Computed values

compound; symmetry; experimental value; method; remark; E_form [eV per atom]
Zr2Al3; Fdd2, orthorhombic; formation enthalpy -298 kJ/mol (orthorhombic Al3Zr2 type (oF40), 298 K, solution calorimetry in liquid Al); HSE06; -; -0.60
Rb2AuAgSe2; C2/m, monoclinic; -; LDA; doubtful: it includes the strain energy of another functional's geometry; -0.62
SbAsP6; R3, rhombohedral; -; HSE06; -; 0.09
VTiCN; P2/m, monoclinic; -; HSE06; -; -1.14
VRh7; Fm-3m, cubic; -; PET-OMat-S (machine-learned potential); -; -0.18
Ga2B3As3Sb2; Imm2, orthorhombic; -; r²SCAN+D4; -; 0.06
BaPbTe2; R-3m, rhombohedral; -; rSCAN; doubtful: it includes the strain energy of another functional's geometry; -1.26
Bi4SSeTe4; Pm, monoclinic; -; r²SCAN+D3(BJ); -; -0.31
GeSe2; Pbcn, orthorhombic; GeSe2 (P21/c): formation enthalpy -0.353 eV per atom (by combustion calorimetry in fluorine); HSE06; -; 0.00
Ga2BiAsO8; Cmmm, orthorhombic; -; r²SCAN+D4; -; -1.53
WRuCoCu; Pmmm, orthorhombic; -; PET-OMat-S (machine-learned potential); -; 0.15
CaSn2Sb; P4/mmm; -; PBEsol; -; -0.47
WCo2; Fd-3m; -; SevenNet-0 (machine-learned potential); -; -0.10
Sc2C; P-3m1, trigonal; -; rVV10; -; -0.46
Hf3ZrZn2N2; Cm, monoclinic; -; PET-OMat-S (machine-learned potential); -; -1.01
ScLuO3; P-6m2, hexagonal; -; LDA; doubtful: it includes the strain energy of another functional's geometry; -3.72
NbNiCo4; F-43m, cubic; -; SOGGA; -; -0.09
CaPd2GeSi; I4mm, tetragonal; -; OFR2; doubtful: it includes the strain energy of another functional's geometry; -0.75
CsRbLa2O4; P-6m2; -; r2SCAN; -; -2.82
ZnIn2SnP4; I-42m, tetragonal; -; PBEsol; -; -0.19
Pb6S2SeTe3; C2/m, monoclinic; -; PBEsol; -; -0.45
Zr2WTiSi4; Pm, monoclinic; -; LDA; doubtful: it includes the strain energy of another functional's geometry; -0.68
YLuInF7; Amm2, orthorhombic; -; r²SCAN+rVV10; -; -3.89
ScZnAsO; R-3m; -; r²SCAN+D3(BJ); -; -1.87